{"compound": "CaZr2Ir2", "space_group": "Fmmm", "method": "DFT-HSE06", "volume [Å³/atom]": 22.3}
{"compound": "epsilon-Ag3Sn", "space_group": "Pmmn", "experimental value": "volume = 18.49 Å³/atom (diffraction)", "method": "HISS", "volume [Å³/atom]": 19.0}
{"compound": "AlBP2", "space_group": "R3m", "system": "at 1.5 GPa", "method": "optB88-vdW", "volume [Å³/atom]": 16.3}
{"compound": "Ag6TeO6", "space_group": "R-3", "method": "MACE-MPA-0 (machine-learned potential)", "volume [Å³/atom]": 15.3}
{"compound": "Mg5STe4", "space_group": "R3m", "method": "PET-MAD-S 1.6 (machine-learned potential)", "volume [Å³/atom]": 31.3}
{"compound": "LiS8", "space_group": "P-1", "system": "at 6 GPa", "method": "rVV10", "volume [Å³/atom]": 18.4}
{"compound": "BeZnIBr3", "space_group": "P1", "method": "SevenNet-l3i5+D3(BJ) (machine-learned potential)", "volume [Å³/atom]": 29.5}
{"compound": "Hg2SnSiAs4", "space_group": "I-4", "system": "+1% biaxial strain in the (001) plane", "method": "r²SCAN+rVV10", "volume [Å³/atom]": 26.1}
{"compound": "SnGe", "space_group": "F-43m", "system": "(001) in-plane biaxial strain of +1.5%", "method": "DFT-r2SCAN", "volume [Å³/atom]": 29.3}
{"compound": "TiHfO4", "space_group": "I-4m2", "method": "MACE-MPA-0 (machine-learned potential)", "volume [Å³/atom]": 13.0}
{"compound": "Al4MgSr", "space_group": "Cmmm", "method": "SevenNet-l3i5 (machine-learned potential)", "volume [Å³/atom]": 22.3}
{"compound": "ZnCo2Cr", "space_group": "Fm-3m", "method": "DFT-PBEsol", "volume [Å³/atom]": 11.0}